Calculated properties

BiGaO3 (space group R3c) | DFT (r2SCAN) | ε_∞ 5.52 | lowest zone-center optical phonon frequency 81 cm^-1 | maximum zone-center phonon frequency with LO-TO splitting 690 cm^-1 | average frequency of the IR-active modes 135 cm^-1
KLuO2 (space group R-3m) | hybrid DFT (HSE06) | ε_∞ 3.24 | lowest zone-center optical phonon frequency 101 cm^-1 | maximum zone-center phonon frequency with LO-TO splitting 527 cm^-1
Na3TlCl4 (space group Pm-3m, #221) | DFT (r2SCAN) | ε_∞ 3.03 | lowest optic-mode frequency ω_opt,min 10 cm^-1 | maximum zone-center phonon frequency with LO-TO splitting 229 cm^-1 | in-phase vibration frequency of Na and its periodic replicas 103 cm^-1
NbAsO4 (space group C2/c) | DFT (r2SCAN) | ε_∞ 5.67 | lowest optic-mode frequency ω_opt,min -191 cm^-1 | maximum zone-center phonon frequency with LO-TO splitting 927 cm^-1 | refractive index for light polarised along the slowest principal axis 2.61 | largest principal value of Z*(Nb) 10.39 e
thorium oxysulfide (space group P4/nmm, #129) | DFT (r2SCAN) | ε_∞ 6.71
Ba4P2O (space group I4mm, #107) | DFT (r2SCAN) | ε_∞ 7.33
thallium fluoride (space group Pmmn, #59) | DFT (r2SCAN) | ε_∞ 4.32
Na2TeI2Cl4 (space group C2/m, #12) | DFT (r2SCAN) | ε_∞ 4.54
LiScO2 (space group I41/amd) | DFT (r2SCAN) | ε_∞ 3.94 | lowest optic-mode frequency ω_opt,min 150 cm^-1 | maximum zone-center phonon frequency with LO-TO splitting 768 cm^-1 | in-phase vibration frequency of Li and its periodic replicas 347 cm^-1
Rb2BiCl3F2 (space group P21/m, #11) | DFT (r2SCAN) | ε_∞ 2.98
Na2AuSb (space group Cmcm, #63) | DFT (r2SCAN) | ε_∞ 13.91
LuTeCl (space group P21/m) | DFT-PBE | ε_∞ 4.42 | lowest zone-center optical phonon frequency 39 cm^-1 | maximum zone-center phonon frequency with LO-TO splitting 220 cm^-1
fluorite-type barium chloride | DFT (r2SCAN) | ε_∞ 2.80
RbTlS (space group P3m1, #156) | DFT (r2SCAN) | ε_∞ 5.05 | lowest zone-center optical phonon frequency 63 cm^-1 | maximum zone-center phonon frequency with LO-TO splitting 236 cm^-1
actinium oxide (space group P-3m1, #164) | DFT (r2SCAN) | ε_∞ 4.21
Na3LuF6 (space group P-1, #2) | DFT (r2SCAN) | ε_∞ 2.04 | lowest zone-center optical phonon frequency 40 cm^-1 | maximum zone-center phonon frequency with LO-TO splitting 478 cm^-1
KCa4(BO3)3 (space group Ama2, #40) | DFT-PBEsol | ε_∞ 3.23 | lowest zone-center optical phonon frequency 39 cm^-1 | maximum zone-center phonon frequency with LO-TO splitting 1355 cm^-1
ZrTiO4 (space group P2/c) | DFT (r2SCAN) | ε_∞ 5.66 | lowest optic-mode frequency ω_opt,min 141 cm^-1 | maximum zone-center phonon frequency with LO-TO splitting 829 cm^-1 | refractive index for light polarised along the slowest principal axis 2.48 | largest principal value of Z*(Zr) 5.97 e
magnesium chlorite (space group C2/m, #12) | DFT (r2SCAN) | ε_∞ 2.83
NaPF6 (space group P6322) | DFT-PBEsol | ε_∞ 1.62 | lowest zone-center optical phonon frequency 22 cm^-1 | maximum zone-center phonon frequency with LO-TO splitting 886 cm^-1
HgTi(BO3)2 (space group R-3, #148) | DFT (r2SCAN) | ε_∞ 4.87
cubic sodium thioantimonate | DFT-PBEsol | ε_∞ 5.08 | lowest zone-center optical phonon frequency 61 cm^-1 | maximum zone-center phonon frequency with LO-TO splitting 384 cm^-1 | in-phase vibration frequency of Na and its periodic replicas 131 cm^-1
Hf5O7F6 (space group Pmma, #51) | hybrid DFT (HSE06) | ε_∞ 3.14 | lowest zone-center optical phonon frequency 31 cm^-1 | maximum zone-center phonon frequency with LO-TO splitting 896 cm^-1
ThIrSb (space group F-43m, #216) | DFT (r2SCAN) | ε_∞ 20.81 | lowest zone-center optical phonon frequency 89 cm^-1 | maximum zone-center phonon frequency with LO-TO splitting 153 cm^-1
boron nitride (space group Cmme, #67) | DFT (r2SCAN) | ε_∞ 4.00 [expt.: BN (F-43m): electronic permittivity = 4.5]
Cu4TiS4 (space group I-42m, #121) | DFT (r2SCAN) | ε_∞ 9.27
CuPaCl6 (space group R-3) | DFT (r2SCAN) | ε_∞ 5.27 | lowest optic-mode frequency ω_opt,min 61 cm^-1 | maximum zone-center phonon frequency with LO-TO splitting 330 cm^-1 | in-phase vibration frequency of Cu and its periodic replicas 72 cm^-1
P2Se2S (space group C2, #5) | DFT (r2SCAN) | ε_∞ 7.01
KI2O5F (space group P21, #4) | DFT (r2SCAN) | ε_∞ 3.14
scheelite holmium orthovanadate | DFT-PBEsol | ε_∞ 5.13 | lowest zone-center optical phonon frequency 115 cm^-1 | maximum zone-center phonon frequency with LO-TO splitting 902 cm^-1 | width of the negative-permittivity region between 770 and 1250 cm⁻¹ 94 cm^-1
KC4N3 (space group Pmmn) | DFT (r2SCAN) | ε_∞ 2.32 | lowest zone-center optical phonon frequency -21 cm^-1 | maximum zone-center phonon frequency with LO-TO splitting 2285 cm^-1
BiBr2F (space group Cmcm, #63) | DFT (r2SCAN) | ε_∞ 5.88